Calculated properties

BeAlBC2 (P2/m, No. 10) / DFT-HSE06 / computed least direct gap 3.13 eV
PbO (Aem2, No. 39) / DFT-HSE06 / computed least direct gap 2.64 eV [measured: PbO (P4/nmm): smallest direct gap = 2.84 eV (300 K, optical absorption)]
hexagonal Na3P (P63/mmc, No. 194) / HSEsol / computed least direct gap 1.10 eV / density 1.83 g/cm³ / energy above competing phases -149 meV/atom [measured: density = 1.74 g/cm³ (Na3As type, 298 K)]
Ca2Al2O5 (Ima2, No. 46) / DFT-HSE06 / computed least direct gap 5.31 eV
KSnAs (R3m, No. 160) / HSEsol / computed least direct gap 0.99 eV / density 4.19 g/cm³
MoB2O6 (Pmn21, No. 31) / DFT-HSE06 / computed least direct gap 4.73 eV
Ca3In2As4 (Pnnm, No. 58) / DFT-HSE06 / computed least direct gap 0.86 eV
TlBr (R3m) / rev-vdW-DF2 / computed least direct gap 2.53 eV [measured: TlBr (CsCl structure, Pm-3m): smallest direct gap = 3.02 eV (4.2 K, X6+ to X6-)]
MnCrO3(OH) (Cc, No. 9) / r²SCAN+U / computed least direct gap 0.34 eV
Cd2P2Se6 (P-31c, No. 163) / DFT-HSE06 / computed least direct gap 2.39 eV
BaGaSiH (P63mc, No. 186) / DFT-r2SCAN / computed least direct gap 0.54 eV
Sr3Sc2O5Br2 (I4/mmm, No. 139) / DFT-HSE06 / computed least direct gap 6.01 eV
HgThSe2 (R-3m) / DFT-HSE06 / computed least direct gap 2.19 eV
Sr2ThTiO6 (P21/c, No. 14) / DFT-HSE06 / computed least direct gap 4.67 eV
LiBi3O6 (R-3, No. 148) / DFT-HSE06 / computed least direct gap 3.11 eV
witherite (BaCO3) / DFT-HSE06 / computed least direct gap 6.27 eV
double perovskite Sr2MgMoO6 (I4/m, No. 87) / r²SCANh / computed least direct gap 3.42 eV / density 5.33 g/cm³ / energy above competing phases -34 meV/atom [measured: band gap = 2.7 eV (powder, diffuse reflectance)]
Bi2NiMnO6 (R3, No. 146) / r²SCAN+U / computed least direct gap 1.42 eV
BaCaNH (P4/nmm, No. 129) / DFT-HSE06 / computed least direct gap 2.35 eV
Ba2Sn2TeSe3 (Pc, No. 7) / HSE06+D3 / computed least direct gap 1.82 eV / density 5.92 g/cm³
InHf2NbO8 (P1, No. 1) / r²SCANh / computed least direct gap 4.35 eV / density 8.32 g/cm³
Be(BF4)F (P212121, No. 19) / DFT-r2SCAN / computed least direct gap 9.25 eV
Bi2O2(SeO3) (Cm, No. 8) / DFT-HSE06 / computed least direct gap 3.97 eV
CsSrF3 (Pm-3m, No. 221) / DFT-HSE06 / computed least direct gap 8.39 eV